AgO [P42/mmc] was studied in PBEsol, where its C13 equals 120.1 GPa, its C33 equals 225.5 GPa, its C44 equals 5.12 GPa, its Poisson's ratio (Hill) equals 0.459, its isotropic aggregate V_P equals 4.347 km/s and its transverse elastic wave velocity in the polycrystal equals 1.204 km/s.

Within PBEsol, a sheet of InS (+6% biaxial strain in its plane) is found to have a calculated band gap of 0.90 eV.

ordered Ge0.9Si0.1 [No. 160] was studied in LDA, where its ΔE_f equals 0.00 eV atom⁻¹.

Within PET-MAD-S 1.6 (machine-learned potential), PNbSe4 [No. 65] (remark: without LO-TO splitting) is found to have a highest-frequency Γ mode without LO–TO splitting of 280 1/cm.

HfN [Fm-3m] (on the lattice of TiN) was studied in PBEsol, where its incompressibility equals 637 GPa. Experiment gives unstrained HfN (rock salt, Fm-3m) a bulk modulus of 306 GPa.

Within LDA, MgCdZn8Se10 [P3m1] (+3% biaxial strain in the (10-10) plane, other dimensions held) is found to have a calculated band gap of 0.45 eV.

Within optB88-vdW, 1T-TaS2 [No. 164] is found to have a C13 of 16.44 GPa, a C33 of 57.10 GPa, a C44 of 18.74 GPa and a Poisson's ratio (Hill) of 0.221.

Within r2SCAN, calcite-type GaBO3 is found to have an average volume per atom of 8.6 Å3/atom. Experimentally, it has a volume of 8.53 Å³/atom (100 K, diffraction).

ordered InSe0.5S0.5 [No. 156] (at 4.5 GPa) was studied in LDA, where its average volume per atom equals 23.8 Å3/atom.

Fe5B2P [I4/mcm] was studied in LAK, where its calculated band gap equals 0.00 eV.

Within PBEsol, ordered Ge0.5Si0.5O2 [No. 65] (at 1.5 GPa) (remark: without LO-TO splitting) is found to have a highest-frequency Γ mode without LO–TO splitting of 879 1/cm.

Within MACE-MPA-0 (machine-learned potential), KF [Fm-3m] (+1.2% biaxial strain in the (111) plane) is found to have a strain energy per atom of 0.937 meV per atom and a mean in-plane stress σ_∥ (positive = tensile) of 0.620 GPa.

BaMnSb2 [No. 139] (ε_biax = +1% in the (001) plane) was studied in PBE+U, where its largest atomic spin magnetic moment equals 4.395 μ_B. In the lab, BaMnSb2 (I4/mmm) shows an ordered moment of 3.95 μB (for Mn, at 4 K, by neutron diffraction, on a single crystal).

Ag3Al4 [No. 139] was studied in PBEsol (remark: doubtful), where its density of states N(E) averaged over approximately E_F ± 0.2 eV equals 0.307 states/eV per atom.

Be12V [No. 139] (ε_biax = +1% in the (001) plane) was studied in revTPSS, where its magnetic moment equals 0.04 μB/atom.

Li4NbCo3O8 [No. 166] was studied in HSE06, where its magnetic moment equals 0.62 μB/atom.

Sr2HfZrO6 [No. 87] was studied in PBEsol, where its ΔE_f equals -3.44 eV atom⁻¹.

Within CHGNet 0.3.0 (machine-learned potential), CoPd [Pm-3m] is found to have an average volume per atom of 13.3 Å3/atom.

WMo [Cmmm] (+0.8% biaxial strain in the (100) plane) was studied in EAM (force field), where its strain energy per atom equals 3.400 meV per atom and its mean in-plane stress σ_∥ (positive = tensile) equals 4.264 GPa.

Within SevenNet-l3i5 (machine-learned potential), InB4Sb5 [No. 8] is found to have a Debye characteristic temperature from elastic data of 292.9 K.

Within PBE, CaSrSn2O6 [No. 123] is found to have an incompressibility of 145 GPa.

Zr3SiO8 [No. 166] was studied in LDA, where its average volume per atom equals 10.1 Å3/atom.

In4GaAlN6 [No. 156] was studied in r2SCAN, where its Voigt–Reuss–Hill shear modulus equals 66.29 GPa, its E_VRH equals 174.1 GPa, its C11 equals 245.2 GPa, its C12 equals 109.8 GPa and its C13 equals 100.1 GPa.

Within PBE, marcasite-type RuSb2 [No. 58] is found to have a ΔE_f of -0.21 eV atom⁻¹. When RuSb2 (Pnnm) is measured, the formation enthalpy is -50.4 kJ/mol, or -0.174 eV per atom (give or take 0.016, by direct synthesis calorimetry).